First-principles data

DFT-HSE06 run on Ga2Al2O5 (C2/c) finished: calculated band gap = 4.65 eV
DFT-r2SCAN run on tetragonal CoCu₂Sr₂O₂S₂ (I4/mmm, no. 139) finished: volume = 15.5 Å³ per atom [measured: volume 15.68 Å³/atom (diffraction)]